{"compound": "Pd2InAl", "space_group": "P4/mmm", "method": "r2SCAN meta-GGA", "mean E_vac for a set of vacancies [eV]": 0.74}
{"compound": "orthorhombic Ca2MnPt2", "space_group": "Immm", "system": "(001) facet", "method": "r2SCAN meta-GGA", "work function [eV]": 2.4}
{"compound": "perovskite Ti3AlC", "lab value": "bulk modulus 140.4 GPa (powder)", "method": "r2SCAN+rVV10", "K0 [GPa]": 165}
{"compound": "orthorhombic CaPtGe2", "space_group": "Immm", "method": "r2SCAN meta-GGA", "surface energy of the most stable facet and termination [J/m²]": 0.92}
{"compound": "orthorhombic V4GaC2", "space_group": "Cmcm", "method": "r2SCAN meta-GGA", "cell volume per atom [Å^3/atom]": 11}
{"compound": "trigonal PbNiIO6", "space_group": "P312", "method": "HSE06 hybrid DFT", "cell volume per atom [Å^3/atom]": 14}
{"compound": "Cu2Ta4O11", "space_group": "C2/c", "method": "r2SCAN meta-GGA", "cell volume per atom [Å^3/atom]": 12}
{"compound": "rhombohedral ordered Cd0.0625Zn0.9375GeO3", "space_group": "R3", "system": "(0001) facet", "method": "r2SCAN meta-GGA", "surface energy per unit area [J/m²]": 0.6}
{"compound": "CaBeO2", "space_group": "P3121", "method": "r2SCAN meta-GGA", "volumetric mass density [g/cm3]": 3.21, "energy relative to competing phases [meV/atom]": 33, "cohesive energy [eV/atom]": 5.96}
{"compound": "SrCaLaBiO6", "space_group": "Pc", "system": "neutral Bi vacancy", "method": "r2SCAN meta-GGA", "change in total cell magnetization due to one vacancy [μ_B]": 1}
{"compound": "trigonal BaCa2O3", "space_group": "P-3m1", "system": "Cu substituting for Ca", "method": "r2SCAN, against HSE06's band edges", "donor level below the CBM [eV]": 2.64, "acceptor level above the VBM [eV]": 2.06, "deepest defect level measured from the nearest band edge [eV]": 1.80}
{"compound": "orthorhombic dihafnium nitride", "space_group": "Pnnm", "method": "r2SCAN meta-GGA", "net magnetization [μ_B/atom]": 0.0}